DFT results

[SevenNet-0 (machine-learned potential)] purple gold (AuAl2): atomic volume = 18.6 Å³/atom; vs measured: volume = 18.00 Å³/atom (diffraction)
[MACE-MPA-0 (machine-learned potential)] LaH3 (space group Fm-3m), +1% uniaxial strain along [110], other dimensions held: wavenumber of the lowest-lying optical phonon at the Brillouin zone centre (negative if imaginary) = 352.5 cm⁻¹
[PET-OMAD-S+D3(BJ) (machine-learned potential)] monoclinic ordered WS1.25Se0.75 (space group Pm), -0.5% biaxial strain in the (001) plane: atomic volume = 17.3 Å³/atom
[DFT-PBEsol] chalcopyrite copper indium diselenide, +0.8% biaxial strain in the (100) plane: atomic volume = 24.2 Å³/atom; vs measured: unstrained CuInSe2 (I-42d): volume = 24.24 Å³/atom (diffraction)
[PET-OMAD-S (machine-learned potential)] rhombohedral ordered Ge0.125Si0.875C (space group R3m): C44 = 146.5 GPa, Hill-averaged Poisson ratio = 0.180, Vickers hardness predicted by an empirical model = 25.57 GPa, vL (polycrystal) = 10.99 km s⁻¹, transverse acoustic velocity vT in polycrystalline form = 6.861 km s⁻¹, Debye temperature from elastic constants = 1026 K
[DFT-r2SCAN] trigonal W2NbCrN4 (tungsten niobium chromium nitride) (space group P3m1), -1% biaxial strain in the (0001) plane: density of states within about 0.4 eV of the Fermi energy = 0.450 states/eV per atom, half-trace of the in-plane stress tensor (compression negative) = -7.849 GPa
[DFT-PBE] cubic Sc2FeAlO6 (scandium iron aluminum oxide) (space group Fm-3m): atomic volume = 9.8 Å³/atom
[PET-OMAD-S (machine-learned potential)] LiTl2InF6 (space group Fm-3m), +2% uniaxial strain along [001]: strain energy = 0.482 meV atom⁻¹, uniaxial stress (tension positive) = 0.505 GPa
[DFT-HSE06] TiSSe, atomically thin sheet, on the lattice of SnSSe: calculated bandgap energy = 1.05 eV
[DFT-PBEsol] monoclinic Ir2PtNiSi4 (iridium platinum nickel silicide) (space group Pm), -3% biaxial strain in the (100) plane: atomic volume = 13.4 Å³/atom
[DFT-PBEsol] tetragonal Ba3ZrTi2O9 (barium zirconium titanium oxide) (space group P4mm), +1.2% uniaxial strain along [100]: strain energy = 1.274 meV atom⁻¹, uniaxial stress (tension positive) = 2.769 GPa
[DFT-PBEsol] monoclinic ordered In0.25Ga0.25Al0.5N (space group Cm): ΔHf = -0.84 eV atom⁻¹
[DFT-r2SCAN] Al3B5N8 (space group Pmm2), at 3 GPa: me* = 0.73 m_e
[DFT-PBEsol] La2V2O9 (space group C2/m), at 2.5 GPa: distance from lanthanum to the furthest atom in its first coordination sphere = 2.612 Å, volume change = -1.755 %
[HSE06@PBE] 2H-AgInO2 (space group P63/mmc), -3% biaxial strain in the (0001) plane, other dimensions held: calculated bandgap energy = 1.51 eV; vs measured: unstrained AgInO2 (3-layer polytype, R-3m): band gap = 2.05 eV (powder, diffuse reflectance)
[SevenNet-l3i5+D3(BJ) (machine-learned potential)] trigonal AlNO4 (space group P3_221) (remark: without LO-TO splitting): top zone-centre optical mode = 1092 cm⁻¹